Calculated properties

We ran DFT (PBEsol) on Na2ThSb2 (P-3m1, No. 164) (remark: without LO-TO splitting) and found that its maximum zone-center phonon frequency (no LO-TO splitting) is 177 cm-1.
We ran DFT (PBEsol) on Zr3MnO (Pm-3m, No. 221) (-2% uniaxial deformation along [110]) (remark: without LO-TO splitting) and found that its maximum zone-center phonon frequency (no LO-TO splitting) is 577 cm-1.
We ran PET-MAD-S 1.6 (machine-learned potential) on NbNiPt (C2/c) (+3% biaxial strain in the (001) plane) (remark: without LO-TO splitting) and found that its maximum zone-center phonon frequency (no LO-TO splitting) is 278 cm-1.
We ran DFT (r2SCAN) on In5NP2As2 (R3m) (at 2 GPa) (remark: without LO-TO splitting) and found that its maximum zone-center phonon frequency (no LO-TO splitting) is 520 cm-1.
When epsilon-titanium monoxide (+4.5% biaxial strain parallel to (0001), zero out-of-plane strain) is calculated with DFT (r2SCAN) (remark: without LO-TO splitting), the maximum zone-center phonon frequency (no LO-TO splitting) is 495 cm-1.
We ran PET-OMat-S (machine-learned potential) on BeCN2 (I-4m2) (-2% uniaxial strain along [001]) (remark: without LO-TO splitting) and found that its maximum zone-center phonon frequency (no LO-TO splitting) is 2158 cm-1.
We ran vdW-DF2 on CdI2-type nickel dioxide (remark: doubtful: it relaxed to a cell whose proportions differ from the given one's by over 8%; without LO-TO splitting) and found that its maximum zone-center phonon frequency (no LO-TO splitting) is 594 cm-1.
When KHI2 (I4/mcm, No. 140) is calculated with DFT (PBEsol) (remark: without LO-TO splitting), the maximum zone-center phonon frequency (no LO-TO splitting) is 896 cm-1.
When HfPd2Mn (I4/mmm, No. 139) is calculated with PET-OMat-S (machine-learned potential) (remark: without LO-TO splitting), the maximum zone-center phonon frequency (no LO-TO splitting) is 192 cm-1.
When Zn4SSeTe2 (Cm, No. 8) (-3% uniaxial deformation along [010]) is calculated with DFT (r2SCAN) (remark: without LO-TO splitting), the maximum zone-center phonon frequency (no LO-TO splitting) is 299 cm-1.
When L12 Fe3Ge (+1.6% biaxial strain parallel to (001), zero out-of-plane strain) is calculated with SevenNet-l3i5 (machine-learned potential) (remark: without LO-TO splitting), the maximum zone-center phonon frequency (no LO-TO splitting) is 200 cm-1.
When Zr3W3Ge2Si (P-62m, No. 189) is calculated with hybrid DFT (HSE06) (remark: without LO-TO splitting), the maximum zone-center phonon frequency (no LO-TO splitting) is 427 cm-1.
When MoPt2-type WPt2 is calculated with PET-OMAD-S (machine-learned potential) (remark: without LO-TO splitting), the maximum zone-center phonon frequency (no LO-TO splitting) is 188 cm-1.
When GaB4As5 (Cm) is calculated with DFT (r2SCAN) (remark: without LO-TO splitting), the maximum zone-center phonon frequency (no LO-TO splitting) is 666 cm-1.
We ran DFT (PBEsol) on Zr5Nb3 (P4/mmm, No. 123) (remark: without LO-TO splitting) and found that its maximum zone-center phonon frequency (no LO-TO splitting) is 182 cm-1.
When SrCaPb2O6 (Pmc21) is calculated with DFT (r2SCAN) (remark: without LO-TO splitting), the maximum zone-center phonon frequency (no LO-TO splitting) is 600 cm-1.
When SrCaRh4Sn4 (Cmmm, No. 65) (+1.5% uniaxial deformation along [001]) is calculated with PET-OMAD-S (machine-learned potential) (remark: without LO-TO splitting), the maximum zone-center phonon frequency (no LO-TO splitting) is 230 cm-1.
When niobium diarsenide (C2/m, No. 12) is calculated with DFT (PBEsol) (remark: without LO-TO splitting), the maximum zone-center phonon frequency (no LO-TO splitting) is 294 cm-1. Experiment gives it a highest zone-centre phonon of 300 cm⁻¹ (monoclinic, single crystal, 10 K, polarized Raman scattering).
We ran SevenNet-0+D3(BJ) (machine-learned potential) on CS14 (R-3m, No. 166) (under 1.5 GPa pressure) (remark: without LO-TO splitting) and found that its maximum zone-center phonon frequency (no LO-TO splitting) is 1371 cm-1.
We ran HISS on Cu2ZnBr4 (P-42m, No. 111) (remark: without LO-TO splitting) and found that its maximum zone-center phonon frequency (no LO-TO splitting) is 209 cm-1.
When TiCoAg (I4mm, No. 107) is calculated with DFT (r2SCAN) (remark: doubtful: differences from other cells or methods may come from unequal k-meshes, smearings or other settings; without LO-TO splitting), the maximum zone-center phonon frequency (no LO-TO splitting) is 269 cm-1.
We ran PET-OMat-S (machine-learned potential) on Cr3Si-type trimolybdenum silicide (remark: without LO-TO splitting) and found that its maximum zone-center phonon frequency (no LO-TO splitting) is 325 cm-1.
We ran DFT (PBEsol) on spinel magnesium orthogermanate (-3% uniaxial deformation along [001]) (remark: without LO-TO splitting) and found that its maximum zone-center phonon frequency (no LO-TO splitting) is 757 cm-1. Experimentally, unstrained Mg2GeO4 (Fd-3m) has a highest zone-centre phonon of 777 cm⁻¹ (powder, Raman).
We ran hybrid DFT (HSE06) on InGa3PBi3 (Pmm2, No. 25) (remark: without LO-TO splitting) and found that its maximum zone-center phonon frequency (no LO-TO splitting) is 296 cm-1.
We ran DFT (r2SCAN) on CdZnSeTe (I212121, No. 24) (under 8 GPa pressure) (remark: without LO-TO splitting) and found that its maximum zone-center phonon frequency (no LO-TO splitting) is 249 cm-1.
When Lu2ZrO5 (C2/c, No. 15) is calculated with hybrid DFT (HSE06) (remark: without LO-TO splitting), the maximum zone-center phonon frequency (no LO-TO splitting) is 713 cm-1.
We ran DFT (r2SCAN) on Mg4HgZnTe6 (P3m1, No. 156) (lattice fixed to that of Cd4HgZnTe6) (remark: without LO-TO splitting) and found that its maximum zone-center phonon frequency (no LO-TO splitting) is 271 cm-1.
We ran HSE06+D3(BJ) on TiMoS2Te2 (P3m1) (remark: without LO-TO splitting) and found that its maximum zone-center phonon frequency (no LO-TO splitting) is 435 cm-1.
We ran HSEsol on YPd2Sn (Fm-3m, No. 225) (remark: without LO-TO splitting) and found that its maximum zone-center phonon frequency (no LO-TO splitting) is 178 cm-1.
We ran DFT (r2SCAN) on ZnY3N (Pmmm, No. 47) (remark: without LO-TO splitting) and found that its maximum zone-center phonon frequency (no LO-TO splitting) is 434 cm-1.
We ran HISS on beta-zirconium monosilicide (Cmcm, No. 63) (under biaxial strain of +1% in the (010) plane) (remark: without LO-TO splitting) and found that its maximum zone-center phonon frequency (no LO-TO splitting) is 397 cm-1.
When AgCuZnSiSe4 (I-4, No. 82) (under biaxial strain of -1% in the (100) plane) is calculated with DFT (r2SCAN) (remark: without LO-TO splitting), the maximum zone-center phonon frequency (no LO-TO splitting) is 400 cm-1.